formula; space group; case; theory; calculated band gap [eV]; measured
Bi₂Sb₂S₂Te₃Se; Cm, no. 8; -; HSEsol; 0.71; -
Zr₂RuZn; P4/mmm, no. 123; -; PBEsol; 0.00; -
H₄NiO₂Br₂; C2/m, no. 12; -; HLE16; 1.17; -
GaAl₂N₃; Immm, no. 71; -2.4% [010] uniaxial strain; AM05; 2.76; GaAl2N3 (alloy, P63mc): band gap 4.87 eV (film, optical transmittance and reflectance)
MgZn2O3; I4/mmm; +2.25% biaxial strain in the (001) plane; r²SCAN-L; 1.77; MgZn2O3 (alloy, P63mc): band gap 3.99 eV (film, optical transmission)
Ga3P2Bi; P3m1; on the lattice of Ga3P2Sb; PBEsol; 0.00; -
Nowotny–Juza LiZnAs; -; under 3 GPa; HSE06; 1.61; LiZnAs (F-43m) at ambient pressure: band gap 1.51 eV (300 K, optical absorption edge)
ZrS2; Pbca; -; revM06; 3.43; ZrS2 (P-3m1): band gap 1.82 eV